hybrid DFT (HSE06) gives Cd1 S1 Se2 (C2/m, monoclinic) (remark: doubtful: it includes the strain energy of another functional's geometry) a ΔE_f of -0.01 eV atom⁻¹.
hybrid DFT (HSE06) predicts that Bi4 Mg1 Pb2 Zn1 (P4/mmm, tetragonal) (1 + 1 superlattice) (remark: doubtful: it includes the strain energy of another functional's geometry) has a ΔE_f of 0.06 eV atom⁻¹.
PET-OMAD-S (machine-learned potential) gives Pt1 Si2 Y1 (Cmcm, orthorhombic) a Voigt–Reuss–Hill shear modulus of 44.05 GPa, a Young's modulus E in the Hill approximation of 118.5 GPa, a Hill-averaged Poisson ratio of 0.345, a polycrystalline P-wave velocity of 4.828 km s⁻¹, a transverse wave speed c_T in a polycrystalline solid of 2.350 km s⁻¹ and a Debye characteristic temperature from elastic data of 301.6 K.
optB88-vdW predicts that Au2 Ga1 Ni1 (I4/mmm, tetragonal) has an electronic density of states near the Fermi level (within about 0.4 eV) of 0.521 states/eV per atom.
DFT (PBEsol) predicts that Bi1 Ta1 Ti1 (P4/nmm, tetragonal) has a ΔE_f of 0.04 eV atom⁻¹.
DFT (r2SCAN) predicts that Ru1 Sn2 (I4/mcm, tetragonal) has an a-axis length of 6.388 angstrom, a c-axis length of 5.771 angstrom, a mass density of 9.548 g/cc, an average nearest-neighbor distance of 2.792 angstrom and an average distance between Sn and its 15 nearest neighbours of 3.230 angstrom. In the lab, it shows a = 6.389, c = 5.693 Å (diffraction).
MACE-MPA-0 (machine-learned potential) gives Pt2Ag (P-3m1) a single-crystal elastic constant C44 of 35.23 GPa, a Hill-averaged Poisson ratio of 0.369, a polycrystalline P-wave velocity of 3.887 km s⁻¹, a transverse wave speed c_T in a polycrystalline solid of 1.772 km s⁻¹ and a Debye characteristic temperature from elastic data of 234.9 K.
optB88-vdW gives TaTiSi (P4/mbm) (1 + 1 superlattice) an electronic density of states near the Fermi level (within about 0.4 eV) of 0.626 states/eV per atom.
DFT (PBEsol) predicts that zinc blende ZnSe has an electron effective mass of 0.09 m_0. Experimentally, ZnSe (F-43m) has an electron mass of 0.16 m_e (298 K, density-of-states).
DFT (PBEsol) predicts that Cd1 O1 Sc2 (R-3m, rhombohedral) has a Debye characteristic temperature from elastic data of 393.2 K.
HISS gives In1 Ni2 Y1 (Pmma, orthorhombic) a computed band gap of 0.00 eV.
PET-OMat-S (machine-learned potential) predicts that Gd2NiZn3 (Pmm2) has a ΔE_f of -0.39 eV atom⁻¹.
SCAN gives a two-dimensional (2D) nanosheet of Ag2 Br1 I1 (two layers, turned 180°, I over Ag) (remark: doubtful) an ionization potential of 6.33 eV.
DFT (r2SCAN) predicts that Cu1 Ga1 Ta4 (I422, tetragonal) has a volume of 16.4 Å3/atom.
MACE-MPA-0 (machine-learned potential) gives Cu1 Fe1 Pd2 (P4/mmm, tetragonal) a ΔE_f of -0.10 eV atom⁻¹.
PET-OMat-S (machine-learned potential) gives Hf1 Si1 W1 (Pnma, orthorhombic) a ΔE_f of -0.61 eV atom⁻¹.